Computed values

[PBE] chalcopyrite CuAlS2 (I-42d): V/N = 18.7 Å3/atom; vs observed: volume = 18.38 Å³/atom (diffraction)
[r2SCAN] CsF₆RbZr (P3̄m1, trigonal): V/N = 18.4 Å3/atom
[PBE+D3(BJ)] S₂Ta (R3̄m, rhombohedral): V/N = 18.8 Å3/atom; vs observed: S2Ta (Fmm2): volume = 35.06 Å³/atom (diffraction)
[PBEsol] CsHgSe₃Y (Cmcm, orthorhombic): V/N = 30.5 Å3/atom; vs observed: volume = 30.65 Å³/atom (153 K, diffraction)
[PBEsol] ordered ScAl₀.₂₅Ga₀.₇₅O₃ (R3, rhombohedral): V/N = 10.5 Å3/atom
[PET-OMat-S (machine-learned potential)] Mo2Co2NiSi4 (P3m1): V/N = 13.9 Å3/atom
[PBEsol] K2TaNbO6 (Fm-3m): V/N = 12.7 Å3/atom
[PBE] ordered K₀.₅Li₀.₅Ta₀.₅Nb₀.₅O₃ (R3, rhombohedral): V/N = 13.0 Å3/atom
[MACE-MPA-0 (machine-learned potential)] AsLiSe₂ (C2/m, monoclinic): V/N = 23.4 Å3/atom; vs observed: AsLiSe2 (Cc): volume = 21.74 Å³/atom (100 K, diffraction)
[LDA] GeN₂OSi (P2₁, monoclinic): V/N = 12.6 Å3/atom
[r2SCAN] alpha-Sc: V/N = 24.9 Å3/atom; vs observed: volume = 24.97 Å³/atom (diffraction)
[PBEsol] ordered SrS₀.₂₅Se₀.₇₅ (R3̄m, rhombohedral): V/N = 29.0 Å3/atom
[PBEsol] AlGa₂O₆Ti (R3, rhombohedral): V/N = 9.7 Å3/atom
[PET-OMat-S (machine-learned potential)] AsGePZn (R3m, rhombohedral): V/N = 22.3 Å3/atom
[PBE] PbCdSTe (R3m): V/N = 27.7 Å3/atom
[rev-vdW-DF2] Sb₂SeTe₂ (R3m, rhombohedral): V/N = 30.6 Å3/atom; vs observed: Sb2SeTe2 (R-3m): volume = 30.32 Å³/atom (302 K, diffraction)
[MACE-MPA-0 (machine-learned potential)] ordered Hf₁.₅Zr₀.₅CSi (Pm, monoclinic): V/N = 14.3 Å3/atom
[PBEsol] AuSe (C2/m, monoclinic): V/N = 22.0 Å3/atom; vs observed: volume = 23.02 Å³/atom (diffraction)
[SevenNet-l3i5 (machine-learned potential)] ordered Sn₀.₂₅Ge₀.₅Si₀.₂₅O₂ (P2, monoclinic): V/N = 9.8 Å3/atom
[LDA] PbSSeTa (P31m, trigonal): V/N = 21.9 Å3/atom
[SevenNet-l3i5 (machine-learned potential)] Al₂AuCoTl₂ (R3̄m, rhombohedral): V/N = 20.9 Å3/atom
[SevenNet-l3i5 (machine-learned potential)] ordered Ga₀.₆Al₀.₄P₀.₂Sb₀.₈ (Imm2, orthorhombic): V/N = 27.7 Å3/atom
[MACE-MPA-0 (machine-learned potential)] ordered Hf₀.₂₅Ti₀.₇₅ (P4/mmm, tetragonal): V/N = 18.6 Å3/atom
[r2SCAN] LaNb₂O₈Y (P2, monoclinic): V/N = 13.0 Å3/atom
[SevenNet-l3i5 (machine-learned potential)] GeO₄Ti (P321, trigonal): V/N = 20.3 Å3/atom
[PET-MAD-S 1.6 (machine-learned potential)] AlN₂Zr (P3̄m1, trigonal): V/N = 10.5 Å3/atom
[PBEsol] ordered Sc₀.₂₅In₀.₂₅Al₀.₁₂₅Ga₀.₃₇₅N (C2/m, monoclinic): V/N = 10.5 Å3/atom
[PET-MAD-S 1.6+D3(BJ) (machine-learned potential)] ordered Hf₀.₅Zr₀.₅PtSe₄ (C2/m, monoclinic): V/N = 23.2 Å3/atom
[MACE-MPA-0 (machine-learned potential)] ordered Cd₀.₅Zn₀.₅O (Cmmm, orthorhombic): V/N = 15.3 Å3/atom
[MACE-MPA-0+D3(BJ) (machine-learned potential)] MgO₆Sn₅ (Pm, monoclinic): V/N = 18.0 Å3/atom
[PET-MAD-S 1.6 (machine-learned potential)] β-NTa₂: V/N = 13.3 Å3/atom
[PET-OMAD-S (machine-learned potential)] BiCuOTe (P4/nmm, tetragonal): V/N = 19.1 Å3/atom